AsSb3S3Te3 in Pm, No. 6
functional: r2SCAN+D3(BJ)
remark: doubtful: the gap is so narrow that the bands may be inverted
electron effective mass m*: 0.19 m_0

A15 V3Ge, +1.5% uniaxial strain along [110]
functional: DFT (r2SCAN)
volume: 13.3 Å3/atom
experiment: unstrained V3Ge (Pm-3n): volume 13.55 Å³/atom (diffraction)

SnTe (tin(II) telluride) in I4/mmm, No. 139
functional: hybrid DFT (HSE06)
average DOS within approximately ±0.2 eV of the Fermi level: 0.095 states/eV per atom

PtGe3Ni2Si3 in Amm2, at 4 GPa
functional: BLYP
theoretical bandgap: 0.00 eV

ZrCrSb in Pnma, No. 62
functional: DFT (PBEsol)
volume: 18.7 Å3/atom

ScAlPAs in I4_1md, No. 109
functional: PET-OMat-S (machine-learned potential)
volume: 18.9 Å3/atom

SrPdAs2O6 in R3m
functional: rSCAN
volume: 16.7 Å3/atom

PtNi3Si2 in P-6m2, No. 187
functional: vdW-DF
average DOS within approximately ±0.2 eV of the Fermi level: 0.563 states/eV per atom